First-principles data

LiLaTeF2 (R-3m, #166) by DFT-HSE06 => V/N 19.0 A^3/atom
MnF4 (I41md, #109) by r2SCAN+U => transport spin polarization for the optimal current direction 0.0 %, largest altermagnetic band splitting 0.00 eV, average AM spin splitting 0.000 eV, energy of the lowest non-altermagnetic order relative to the lowest altermagnetic order -6.6 meV per magnetic atom
cubic BaZrO3 by DFT-HSE06 => net magnetization 0.00 μB per atom
GdIr4Zn (P-6m2, #187) by DFT-r2SCAN => theoretical density 16.10 g cm⁻³, cohesion energy 6.13 eV atom⁻¹, total density of states (TDOS) at EF 0.66 per eV per atom
CsInO2 (P4/nmm, #129) by DFT-HSE06 => calculated smallest direct band-gap energy Eg,dir 2.29 eV
Sr4CuO5 (Cmcm, #63) by DFT-r2SCAN => largest site-resolved magnetic moment 0.51 μ_B, magnetization 0.00 T
BaMgZnBi2 (P3m1, #156) by HSE06+D3 => net magnetization 0.00 μB per atom
Ba4NI4Br (I222, #23) by r2SCAN+rVV10 => net magnetization 0.00 μB per atom
BiU2N2 (I4/mmm, #139) by DFT-r2SCAN => theoretical density 12.12 g cm⁻³, energy above the convex hull of competing phases -126 meV per atom, cohesion energy 5.97 eV atom⁻¹, total density of states (TDOS) at EF 0.58 per eV per atom
KPd2H2 (P-3m1) by DFT-r2SCAN => net magnetization 0.00 μB per atom
Cs2TaSbTe2 (Cmcm) by DFT-PBE => net magnetization 0.00 μB per atom
RbNa2BO3 (Pmmn, #59) by r2SCAN+rVV10 => V/N 14.7 A^3/atom [experiment: volume = 13.81 Å³/atom (diffraction)]
Tl2PdSe2 (Pbam) by rev-vdW-DF2 => net magnetization 0.00 μB per atom
LaPtGe (I41md) by DFT-r2SCAN => theoretical density 9.76 g cm⁻³, energy above the convex hull of competing phases -69 meV per atom, cohesion energy 5.70 eV atom⁻¹, total density of states (TDOS) at EF 0.57 per eV per atom
CuMnTeO6 (Pnn2, #34), element: Li by r2SCAN+U => mean binding energy of lithium in the interstices 3.58 eV atom⁻¹, average Li intercalation voltage 3.58 V, ΔV/V0 on Li insertion 8.3 %, number of Li atoms inserted per formula unit 1, energy above competing phases after full Li insertion 35 meV per atom
Ca2MnO3 (Fddd, #70) by DFT-HSE06 => V/N 12.8 A^3/atom
Fe2As (Amm2, #38) by DFT-r2SCAN => largest site-resolved magnetic moment 2.92 μ_B, magnetization 0.52 T, magnitude of the spin polarisation of the Fermi-level density of states 49 %, energy advantage of parallel spin alignment over the best alternative arrangement -21 meV per magnetic atom [experiment: Fe2As (P4/nmm): ordered moment = 1.28 μB (for Fe, neutron diffraction)]
Zn2FeScO5 (P63/mmc, #194) by r2SCAN+U => largest site-resolved magnetic moment 3.78 μ_B, magnetization 0.00 T, energy advantage of parallel spin alignment over the best alternative arrangement -221 meV per magnetic atom
Er2MgTe4 (Fd-3m) by DFT-PBE => enthalpy of formation -1.23 eV atom⁻¹
YSiF7 (P21, #4) by DFT-r2SCAN => enthalpy of formation -3.89 eV atom⁻¹
CuCl2 (C2/c, #15) by r2SCAN+rVV10 => largest site-resolved magnetic moment 0.58 μ_B, magnetization 0.00 T, energy advantage of parallel spin alignment over the best alternative arrangement -2 meV per magnetic atom [experiment: CuCl2 (monoclinic layered, C2/m): ordered moment = 0.5 μB (for Cu, 2 K, neutron powder diffraction)]
Fe3Si2O8 (P21/c) by DFT-r2SCAN => calculated smallest direct band-gap energy Eg,dir 0.23 eV
Ho2O2Se (P-3m1, #164) by DFT-PBE => theoretical density 8.50 g cm⁻³, energy above the convex hull of competing phases -78 meV per atom
K4P2O7 (C2, #5) by DFT-r2SCAN => calculated energy gap 4.66 eV